Calculated properties

HSE06+D3 run on MoTe2 (molybdenum ditelluride) (R3m) finished: V/N = 23 A^3/atom; vs measured: MoTe2 (P63/mmc): volume 24.96 Å³/atom (diffraction)
HSEsol run on ordered PbZr0.75Ti0.25O3 (Pm) finished: ΔE_f = -2.6 eV atom⁻¹
r²SCAN run on BDy2LuPb (P4/mmm) finished: V/N = 25 A^3/atom
r2SCAN+rVV10 run on TlIn4Bi3 (I4/mcm) finished: volumetric mass density = 9.29 g/cm³, cohesive energy of the solid = 2.53 eV atom⁻¹, N(E_F) = 0.488 per eV per atom
HSE run on rutile-type manganese(II) fluoride finished: calculated band-gap energy = 4.8 eV; vs measured: band gap 9.0 eV (rutile)
GGA-PBEsol run on La2Nb12O37W3 (20-1) surface (C2/m) finished: surface energy σ = 0.8 J/m^2
r2SCAN+U run on Ag3BiNiO6 (C2) finished: ΔE_f = -0.6 eV atom⁻¹
r2SCAN, for the best-conducting or the mean polarisation run on CaN2O2Sc3 (Cmmm) finished: lowest plasmon resonance energy (max-conductivity or avg. polarization) = 1.92 eV
r²SCAN run on MgRh3Zn2 (P-3m1) finished: volumetric mass density = 9.36 g/cm³, cohesive energy of the solid = 3.95 eV atom⁻¹, N(E_F) = 0.482 per eV per atom
HSE run on vigezzite (calcium metaniobate) finished: calculated band-gap energy = 4.7 eV
AMSET without the carriers' screening of phonons (r2SCAN's bands fitted to HSE06's, with spin-orbit coupling) run on Al3C3Lu2N (P6_3/mmc), temperature: 900, bands: hse06, carriers: electrons, doping: 19 finished: Seebeck coefficient calculated with AMSET at 900 K and an electron concentration of 10¹⁹ cm⁻³ = -392 μV/K, maximum n-type power factor at 900 K (AMSET) = 17.9 μW/(cm K²), peak n-type thermoelectric power factor S²σ at 900 K along the most favorable axis, from AMSET = 26.4 μW/(cm K²), thermoelectric power factor (PF) anisotropy ratio, best/worst axis, with electron doping optimised for the best axis (AMSET, T = 900 K) = 16.1, zT_max (n-type, 900 K, assumed κ_lat) = 0.87
r2SCAN+U run on Al2Ba8Mg2O30OsSr2Ta2W3 (Immm) finished: magnetic moment = 0.0 μB/atom
GGA-PBEsol run on Cu2Li19Si8Zn3 (P-4), wavelength: 633, thickness: 10 finished: lowest principal plasma energy = 4.57 eV, ratio of the second-largest to the largest principal plasma energy = 0.97, optical transmission window width above the lowest-energy plasmon = 0.31 eV, reflectance at 633 nm = 16 %, localized surface plasmon resonance quality factor −ε_1/ε_2 at 633 nm = 0.00, L* colour parameter = 63
r²SCAN run on Ag3HgO4V (R3m) finished: magnetic moment = 0.0 μB/atom
HSE06 with spin-orbit coupling run on alpha-arsenic telluride finished: E_inv (HSE06, negative for inverted bands) = 0.60 eV, HSE06 band gap including spin–orbit coupling = 0.44 eV
GGA-PBEsol run on Li4CuZnSi2 (P-4m2), wavelength: 633, thickness: 10 finished: polarization-dependent reflectance difference (633 nm) = 2 points, ⟨σ_abs⟩/V over the 400–700 nm band for a small sphere in H₂O = 5.8 μm² per μm³, ⟨σ_abs⟩/V over the 700–1350 nm band for a small sphere in H₂O = 18.0 μm² per μm³, mean interband contribution to Im ε between 800 and 2500 nm = 9.8
r2SCAN+rVV10 run on Zr(SeO3)2 (P21) finished: volumetric mass density = 4.25 g/cm³, cohesive energy of the solid = 4.97 eV atom⁻¹; vs measured: Zr(SeO3)2 (phase not stated): density 4.3 g/cm³
HSE06+D3 run on TiNbO4(OH) (Pnma) finished: V/N = 13 A^3/atom
r2SCAN+U, with HSE06's ε∞ run on Cu2Gd2O10Sm2Ti (P2_1/c) finished: top of the phonon spectrum at Γ with the LO–TO correction applied = 758 cm-1, maximum refractive index n over all polarization directions = 2.22
HSE run on Al2MgS5Sn (P-3m1) finished: calculated band-gap energy = 1.1 eV
r²SCAN run on BiCa2O6Sb (P2_1/c) finished: ΔE_f = -2.2 eV atom⁻¹
r²SCAN run on L12 HfPt3 (111) surface (Pm-3m) finished: work function φ = 5.2 eV
r²SCAN run on 2H-silicon carbide finished: optical dielectric constant calculated with r2SCAN = 6.57; vs measured: electronic permittivity 6.84 (2H, along c)
GGA-PBEsol run on DyCu2Si2 (I4/mmm) finished: room-temperature resistivity = 9 μΩ-cm
HSE run on Cu3Ga3Hg2Si4Te16 (P-4) finished: ΔE_f = -0.2 eV atom⁻¹
r²SCAN run on BCa2ClO3 (P2_1/c) finished: magnetic moment = 0.0 μB/atom
HSEsol run on ordered Mg0.25Cd0.75Te (Amm2) finished: calculated band-gap energy = 1.8 eV
r²SCAN run on MgScZr2N4 (I-4m2) finished: volumetric mass density = 5.55 g/cm³, formation energy ΔE_cp relative to the most competing phases = 5 meV atom⁻¹, cohesive energy of the solid = 6.39 eV atom⁻¹, N(E_F) = 0.16 per eV per atom
GGA-PBEsol run on La2NiS2Se2 (I4/mmm) (remark: the magnetic order is undecided) finished: magnetic moment = 0.0 μB/atom
r2SCAN+rVV10 run on Nb2SiTe4 (P2_1/c) finished: volumetric mass density = 6.62 g/cm³, formation energy ΔE_cp relative to the most competing phases = -28 meV atom⁻¹, cohesive energy of the solid = 4.59 eV atom⁻¹
r²SCAN run on ordered GaTa0.5Nb1.5O6 (Cmm2) finished: ΔE_f = -2.7 eV atom⁻¹
r²SCAN run on Ge3Nb12Rh (111) surface (Fm-3) finished: surface energy σ = 2.2 J/m^2